At the HSE06@PBE level, a (11-20)-oriented ordered In0.5Ga0.5P0.5As0.5 surface (#160) (4.1 Å slab) shows a calculated E_g (direct) of 2.547 eV.
Experiment gives bulk GeO2 (rutile, P42/mnm) a band gap of 4.68 eV (10 K, optical absorption). At the PBE+D3 level, a (100)-oriented rutile GeO2 surface (#136) (6.6 Å slab) shows a calculated E_g (direct) of 2.366 eV.
According to DFT (r2SCAN), SrAgAs (P63/mmc) (remark: doubtful: the gap is so narrow that the bands may be crossed or inverted) has a calculated E_g (direct) of 0.086 eV.
Experiment gives bulk ZnSe (cubic, F-43m) a band gap of 2.67 eV (300 K). According to hybrid DFT (HSE06), a (110)-oriented zinc blende ZnSe surface (7.9 Å slab) has a calculated E_g (direct) of 3.144 eV.
Experiment gives bulk InP (zincblende, F-43m) a band gap of 1.42 eV (0 K). At the DFT-PBE level, a (110)-oriented cubic InP surface (#216) (10.4 Å slab) shows a calculated E_g (direct) of 1.180 eV.
In experiments on ZrO2 (tetragonal, P42/nmc), the smallest direct gap is 5.87 eV (film, nanostructure, 5 nm layers in Al2O3 nanolaminate, Al2O3 absorption subtracted, optical transmission and reflection). At the DFT-PBEsol level, a (100)-oriented t-ZrO2 surface (7.2 Å slab) shows a calculated E_g (direct) of 3.532 eV.
In experiments on bulk SiO2 (P42/mnm), the optical gap is 8.75 eV (single crystal, 290 K, optical absorption threshold). At the HSEsol level, the (0001) surface of α-quartz SiO2 (P3121) (9.2 Å film) shows a calculated E_g (direct) of 5.352 eV.
At the rSCAN level, Pb3HgSeTe3 (Amm2) shows a calculated E_g (direct) of 0.701 eV.
At the r2SCAN+rVV10 level, Sn2S3Se (Cm) shows a calculated E_g (direct) of 1.550 eV.
At the DFT-PBEsol level, a (110)-oriented ordered YSc0.5In0.5N2 surface (#99) (7.1 Å slab) shows a calculated E_g (direct) of 1.033 eV.
According to hybrid DFT (HSE06), a (110) surface slab of KCl (thickness ≈ 8 Å) has a calculated E_g (direct) of 5.265 eV.
In experiments on bulk GaN (wurtzite, P63mc), the band gap is 3.42 eV (300 K). According to PBE0@PBE, a (10-10)-oriented hexagonal GaN surface (8.3 Å slab) has a calculated E_g (direct) of 3.580 eV.
Experimentally, bulk Cs2O (R-3m) has a smallest direct gap of 2.2 eV (powder, 4.2 K, optical absorption). At the PBE0@PBE level, the (11-20) surface of Cs2O (R-3m) (6.4 Å film) shows a calculated E_g (direct) of 2.585 eV.
At the RPBE level, AuYS2 (#156) (remark: doubtful: the gap is so narrow that the bands may be crossed or inverted) shows a calculated E_g (direct) of 0.144 eV.
At the HSE06@PBE level, a 2D slab of ordered InSe0.5S0.5 (#186) (N = 3 layers) shows a calculated E_g (direct) of 1.594 eV.
According to DFT-PBEsol, a (110)-oriented ordered Cs0.5Rb0.5Cl surface (#123) (10.1 Å slab) has a calculated E_g (direct) of 4.612 eV.